Simulation summary

| Crystal | Symmetry | Theory | Tc obtained by solving the anisotropic Eliashberg equations [K] | measured |
|---|---|---|---|---|
| TaZrC2 | R-3m, no. 166 | anisotropic Eliashberg theory in PBEsol | 2.7 | - |
| Al2IrRh | Fm-3m, no. 225 | anisotropic Eliashberg theory in PBEsol | 0.0 | - |
| PdSe2 | Pa-3, no. 205 | anisotropic Eliashberg theory in PBEsol | 8.3 | - |
| ε-NiIn | P6/mmm | anisotropic Eliashberg theory in PBEsol | 0.0 | - |
| NbHf3C4 | Pm-3m, no. 221 | anisotropic Eliashberg theory in PBEsol | 0.5 | - |
| CaLa3H2 | R-3m | anisotropic Eliashberg theory in PBEsol | 5.6 | - |
| CoYBN | P4/nmm, no. 129 | anisotropic Eliashberg theory in PBEsol | 0.0 | - |
| TaTi2N | R-3m, no. 166 | anisotropic Eliashberg theory in PBEsol | 1.2 | - |
| RhRuTc6 | P-6m2, no. 187 | anisotropic Eliashberg theory in PBEsol | 5.8 | - |
| Ga4La | I4/mmm, no. 139 | anisotropic Eliashberg theory in PBEsol | 0.6 | - |
| SrGaSn | P3m1 | anisotropic Eliashberg theory in PBEsol | 4.1 | - |
| ZnAg2Ba | R-3m, no. 166 | anisotropic Eliashberg theory in PBEsol | 0.4 | - |
| Tl2LuLi | Fm-3m, no. 225 | anisotropic Eliashberg theory in PBEsol | 0.0 | - |
| KB6 | Pm-3m, no. 221 | anisotropic Eliashberg theory in PBEsol | 12.2 | - |
| BiPbRh2 | P-6m2, no. 187 | anisotropic Eliashberg theory in PBEsol | 0.1 | - |
| BeSc | Pm-3m, no. 221 | anisotropic Eliashberg theory in PBEsol | 3.5 | - |
| B2 MgLu | Pm-3m, no. 221 | anisotropic Eliashberg theory in PBEsol | 0.2 | - |
| Pt5TlSb | P4/mmm | anisotropic Eliashberg theory in PBEsol | 0.0 | - |
| Ti2Al3 | Fdd2 | anisotropic Eliashberg theory in PBEsol | 0.0 | - |
| AgYSb2 | P4/nmm, no. 129 | anisotropic Eliashberg theory in PBEsol | 0.1 | - |
| LiSrCu2P2 | P-3m1 | anisotropic Eliashberg theory in PBEsol | 0.0 | - |
| PbInRh3Se2 | R-3m, no. 166 | anisotropic Eliashberg theory in PBEsol | 0.0 | - |
| Li2AgB | P-3m1 | anisotropic Eliashberg theory in PBEsol | 13.1 | - |
| CaSr2Ra | P4/mmm, no. 123 | anisotropic Eliashberg theory in PBEsol | 0.0 | - |
| TiReTc2 | Fm-3m | anisotropic Eliashberg theory in PBEsol | 8.9 | - |
| In3Cd | Pm-3m, no. 221 | anisotropic Eliashberg theory in PBEsol | 2.6 | - |
| Ba2SrSi6 | P-3m1 | anisotropic Eliashberg theory in PBEsol | 0.2 | - |
| Be2Zr | P63/mmc, no. 194 | anisotropic Eliashberg theory in PBEsol | 0.0 | - |
| rock-salt TaC | Fm-3m, no. 225 | anisotropic Eliashberg theory in PBEsol | 7.8 | superconducting temperature = 10.3 K (by magnetic susceptibility, on a powder) |
| ThBi | Fm-3m | anisotropic Eliashberg theory in PBEsol | 0.1 | - |
| PtPd2Ti | I4/mmm, no. 139 | anisotropic Eliashberg theory in PBEsol | 0.0 | - |
| PbHgLi2 | Fm-3m, no. 225 | anisotropic Eliashberg theory in PBEsol | 2.7 | - |